[HSE06@PBE] SiSn (I212121): calculated smallest direct gap = 0.740 eV
[HSE06@PBE] MgO5Zn4 (Imm2): calculated smallest direct gap = 2.865 eV [observed: Zn0.8Mg0.2O (alloy, Fm-3m): smallest direct gap = 4.73 eV (film, abstract says band gap)]
[HSE06@PBE] O3PbSr (I4/mcm), lattice parameters set to BaPbO3 values: calculated smallest direct gap = 0.381 eV [observed: unstrained O3PbSr (Pnma): band gap = 1.76 eV (optical)]
[HSE06@PBE] GeSb2SeTe3, isolated sheet, biaxial strain ε∥ = +4%: calculated smallest direct gap = 1.086 eV
[HSE06 hybrid DFT] Br2FLi (P4/mmm) (remark: doubtful: the step to a band edge, which was taken from another method's bands, may not hold here): calculated smallest direct gap = 1.347 eV
[DFT-LDA] CdS2Zn (P3m1), lattice parameters set to CdZnSe2 values: calculated smallest direct gap = 0.838 eV
[PBE0@PBE] cubic Rb2Te: calculated smallest direct gap = 3.500 eV
[optB88-vdW] CrPS4 (C2/m), spins alternating (110) planes: calculated smallest direct gap = 1.261 eV [observed: CrPS4 (C2/m): optical gap = 1.4 eV (optical absorption edge)]
[HSE06@PBE] Ge4S3Se (Pm): calculated smallest direct gap = 1.689 eV
[GW (G₀W₀@PBE)] BeSe2Zn (P3m1), sheared by +4.5% between the [1-100] and [0001] axes: calculated smallest direct gap = 3.474 eV
[DFT (PBEsol)] InNbO4 (P-4m2), pressure: 6 GPa: calculated smallest direct gap = 2.404 eV
[DFT (PBEsol)] As4MgSi2Zn (I-4), -1.2% [110] uniaxial strain: calculated smallest direct gap = 1.095 eV
[HSE06 hybrid DFT] O6SnSr2Ti (Pmm2): calculated smallest direct gap = 4.195 eV
[HSEsol] AuBr4In (C2/m): calculated smallest direct gap = 1.560 eV
[HSE06@PBE] SnSiO4 (Pc): calculated smallest direct gap = 5.192 eV
[r2SCAN meta-GGA] ScGaN2 (R3m): calculated smallest direct gap = 2.520 eV
[B3LYP] GeMgN2 (P3m1): calculated smallest direct gap = 1.756 eV [observed: GeMgN2 (Pna21): band gap = 4.28 eV (film, optical transmittance)]
[HSE06@PBE] GeN4Si2 (P2_1/m), (001) in-plane biaxial strain of +2%: calculated smallest direct gap = 4.948 eV
[DFT (PBEsol)] Mg4Se3Te (Cm): calculated smallest direct gap = 1.943 eV
[HSE06@PBE] Al2GaInO6 (Cm), (001) in-plane biaxial strain of -0.5%: calculated smallest direct gap = 4.526 eV
[HSE06@PBE] B4N3P (R-3m), sheared by +3% between the [1-100] and [11-20] axes: calculated smallest direct gap = 3.865 eV
[HSE06 hybrid DFT] InB2N3 (P63/mcm): calculated smallest direct gap = 3.515 eV
[non-SCC DFTB+LJ (tight binding)] 3R-MoS2 (R3m), +2.4% strain along [11-20], no Poisson relaxation: calculated smallest direct gap = 1.950 eV
[PBE0@PBE] AlGaIn2O6 (Imm2): calculated smallest direct gap = 4.473 eV
[HSE03] Cd4MgO5 (Cm), +1% [010] uniaxial strain: calculated smallest direct gap = 1.302 eV
[HSE06 hybrid DFT] Ba2O6TiZr (Fm-3m): calculated smallest direct gap = 3.819 eV
[GW (G₀W₀@PBE)] altaite (PbTe), +2.4% [001] uniaxial strain: calculated smallest direct gap = 1.058 eV [observed: unstrained PbTe (rocksalt, Fm-3m): smallest direct gap = 0.32 eV (300 K)]
[HSE06 hybrid DFT] Al2BaHfO6 (R32): calculated smallest direct gap = 4.611 eV
[HSEsol] tetragonal MgMoO6Sr2, +2.4% [100] uniaxial strain: calculated smallest direct gap = 3.505 eV [observed: unstrained MgMoO6Sr2 (I4/m): band gap = 2.7 eV (powder, diffuse reflectance)]
[PBEsol+D3] chalcopyrite AgGaSe2 (I-42d): calculated smallest direct gap = 0.239 eV [observed: band gap = 1.83 eV]
[DFT-LDA] BaSrTi2O6 (Pmm2), +1.6% uniaxial strain along [001]: calculated smallest direct gap = 2.175 eV [observed: BaSrTi2O6 (alloy, Pm-3m): smallest direct gap = 3.96 eV (film, optical transmittance)]
[r2SCAN0] CsF6ScTl2 (I4/m), pressure: 8 GPa: calculated smallest direct gap = 5.865 eV